Formula; Symmetry; Case; measured; Theory; Remark; Result
Cd6HgTe7; #160; -; -; GGA-PBE; doubtful: the gap is so narrow that the bands may be inverted; directionally averaged hole effective mass (harmonic mean) 0.078 m_e
CsO8P2Sb; #147; -; -; HSE06@PBE; -; computed minimum vertical band gap 5.197 eV
AgNO2 (silver(I) nitrite); #44; +2.4% uniaxial strain along [100]; -; HSE06@PBE; -; computed minimum vertical band gap 3.371 eV
In2AlN3; P3m1; +2% biaxial strain in the (0001) plane; -; mBJ; -; directionally averaged hole effective mass (harmonic mean) 0.554 m_e
O4SiSn; #3; -; -; r²SCAN; -; V/N 17.3 Å^3/atom
O6SnSr2Ti; #123; on the lattice of Ba2SnTiO6; -; GGA-PBEsol; -; computed band gap Eg 1.80 eV
SSe2Zn3; #156; -; -; GGA-PBEsol; without LO-TO splitting; top zone-centre optical mode 311 cm⁻¹
L12 Co3Ta; #221; -; volume 12.36 Å³/atom (diffraction); PW91; -; V/N 12.0 Å^3/atom
YAl3Ga2N6; P3m1; -; -; HSE; -; computed minimum vertical band gap 2.231 eV
AgH2Li; #166; -; -; GGA-PBEsol; -; electron effective mass 0.14 m_e
BaHf2O6Sr; #25; +3% biaxial strain in the (100) plane; -; HSE06@PBE; -; computed band gap Eg 5.32 eV
Ir2Si2Zn; #164; +0.5% biaxial strain in the (0001) plane; -; GGA-PBE; doubtful; unit cell dimension c 5.397 Å
B3N8V3; #174; -; -; PET-OMAD-S (machine-learned potential); without LO-TO splitting; top zone-centre optical mode 1027 cm⁻¹
Y2GaSn2As; Amm2; -; -; PET-OMAD-S (machine-learned potential); without LO-TO splitting; top zone-centre optical mode 189 cm⁻¹
SnGeSi4; Cm; +2.4% uniaxial strain along [100]; -; r²SCAN; -; "E_strained − E_unstrained 6.838 meV atom⁻¹; uniaxial stress (+ tensile, − compressive) 3.743 GPa"
KO6ScTi2; #38; -; -; GGA-PBEsol; -; directionally averaged hole effective mass (harmonic mean) 1.706 m_e
FePtNi6; Fm-3m; -; -; revPBE; -; magnetic moment per atom 0.89 μB/atom
Ba2O6TiZr; #38; -2% biaxial strain in the (100) plane; -; rigid-ion Morse (force field); "doubtful; without LO-TO splitting"; top zone-centre optical mode 1002 cm⁻¹
HfPtSe2Te2; Pm; -; -; optB88-vdW; -; V/N 27.0 Å^3/atom
ZrS2 (zirconium disulphide); #29; -; -; r²SCAN; -; directionally averaged hole effective mass (harmonic mean) 0.436 m_e
AlAsGaSb; #160; +1% uniaxial strain along [0001]; -; HSE06@PBE; -; computed band gap Eg 0.99 eV
AlGaInN3; #156; -; -; HSE06@PBE; -; computed minimum vertical band gap 1.803 eV
wurtzite BeTe; P63mc; -; -; GGA-PBEsol; -; "Hill shear modulus 40.97 GPa; Hill-averaged Young's modulus 100.4 GPa; stiffness matrix element C11 120.6 GPa; stiffness matrix element C12 35.93 GPa; stiffness matrix element C13 23.89 GPa"
CdTe3Zn2; #36; -; -; Stillinger-Weber (force field); -; bulk modulus 49 GPa
Ba2O6SnZr; #123; -1.5% biaxial strain in the (100) plane; -; GGA-PBEsol; -; "min. optical phonon freq. at Γ (imag. as negative) 91.46 cm⁻¹; relative permittivity εr (electronic contribution, averaged over directions) 4.748"
2H-gallium monophosphide; -; +2.4% uniaxial strain along [11-20], other dimensions held; unstrained GaP (F-43m): hole mass 0.5 m_e (298 K); r2SCAN+D4; -; "directionally averaged hole effective mass (harmonic mean) 0.277 m_e; E_strained − E_unstrained 5.773 meV atom⁻¹; uniaxial stress (+ tensile, − compressive) 3.951 GPa"
Cl6CsRbSn2; #123; -; -; PW91; -; electron effective mass 0.15 m_e
GaSiV6; #200; -1.5% biaxial strain in the (001) plane; -; MACE-MPA-0 (machine-learned potential); -; "E_strained − E_unstrained 4.832 meV atom⁻¹; average in-plane stress (σxx + σyy)/2 (tensile > 0) -4.168 GPa"
MoS9W2; #65; -; -; PET-OMAD-S (machine-learned potential); -; bulk modulus 74 GPa
Cs2Fe2Cl3I3; Cm; -; -; AM05+U; doubtful; directionally averaged hole effective mass (harmonic mean) 0.977 m_e
LiAlO2 (lithium aluminium oxide); #160; -; LiAlO2 (P41212): volume 10.43 Å³/atom (345 K, diffraction); GGA-PBE; -; V/N 9.0 Å^3/atom
MnO3Pb; #161; -; -; GGA-PBEsol; not the ground state; V/N 11.2 Å^3/atom